Calculated properties

The point defect Fe_Mn in MnMg5S6 (#12) (1-in-4 replacement) was studied in HSE12, where its calculated widest gap near the Fermi level equals 3.463 eV, its calculated gap between filled and empty levels equals 3.463 eV, its net spin moment of the cell equals 19 μB and its largest spin moment on one atom equals 4.598 μB.
hexagonal perovskite barium nickelate was studied in MS-PBEl, where its calculated widest gap near the Fermi level equals 1.860 eV and its calculated gap between filled and empty levels equals 1.860 eV.
Within B3LYP, MoW11S6Te18 (P31m) (remark: doubtful) is found to have a calculated widest gap near the Fermi level of 0.999 eV and a calculated gap between filled and empty levels of 0.999 eV.
The point defect Ir_Si (site 5 of 5) in silicon carbide (#156) (1-in-20 replacement) was studied in TM (remark: doubtful), where its calculated widest gap near the Fermi level equals 0.572 eV. When undoped SiC (phase not stated) is measured, the band gap is 3.25 eV.
Al3Ga3P4As2 (#156) was studied in HISS, where its calculated widest gap near the Fermi level equals 2.406 eV and its calculated gap between filled and empty levels equals 2.406 eV.
Within DFT-LDA, HgCdC4N4S4 (#82) is found to have a calculated widest gap near the Fermi level of 2.398 eV and a calculated gap between filled and empty levels of 2.398 eV. When it is measured, the band gap is 3.27 eV.
The point defect Sn_Zr in a sheet of PtZrSSe3 (1-in-6 replacement) was studied in HISS+SOC, where its calculated widest gap near the Fermi level equals 1.617 eV and its calculated gap between filled and empty levels equals 1.617 eV.
Within HSE06+D3(BJ), Zr2Br5Cl (#38) is found to have a calculated widest gap near the Fermi level of 1.450 eV and a calculated gap between filled and empty levels of 0.960 eV.
Within hybrid DFT (HSE06), the point defect Br_P in ordered chalcopyrite zinc tin phosphide (Br doping level: 12.5%) is found to have a calculated widest gap near the Fermi level of 0.650 eV and a calculated gap between filled and empty levels of 0.650 eV. As measured, undoped ZnSnP2 (chalcopyrite, I-42d) has a band gap of 1.45 eV.
Within hybrid DFT (HSE06), silver indium selenide (#166) is found to have a calculated widest gap near the Fermi level of 0.279 eV and a calculated gap between filled and empty levels of 0.279 eV. In experiments on AgInSe2 (chalcopyrite, I-42d), the band gap is 1.24 eV (direct).
Within optB88-vdW, kyanite (Al2SiO5) (P-1) is found to have a calculated widest gap near the Fermi level of 5.904 eV and a calculated gap between filled and empty levels of 5.904 eV. Experimentally, it has a band gap of 9.4 eV (kyanite, 300 K, normal-incidence specular reflectance).
Within hybrid DFT (HSE06), BiMg2PO6 (#63) is found to have a calculated widest gap near the Fermi level of 5.091 eV and a calculated gap between filled and empty levels of 5.091 eV.
Within MS-PBEl, SnCuY3S7 (#173) is found to have a calculated widest gap near the Fermi level of 1.812 eV and a calculated gap between filled and empty levels of 1.812 eV.
The neutral point defect V_Li in LiNa3Cs2As2 (#6) (32-atom host supercell) was studied in DFT-LDA, where its calculated widest gap near the Fermi level equals 0.222 eV and its calculated gap between filled and empty levels equals 0.000 eV.
The point defect Sb_Se (site 1 of 3) in MoWSe3Te (#164) (1-in-24 replacement) was studied in r²SCAN+D3(BJ), where its calculated widest gap near the Fermi level equals 0.390 eV and its calculated gap between filled and empty levels equals 0.000 eV.
Within optB86b-vdW, the point defect Sn_Bi in BiScMg2O6 (#146) (1-in-4 replacement) is found to have a calculated widest gap near the Fermi level of 2.082 eV and a calculated gap between filled and empty levels of 0.000 eV.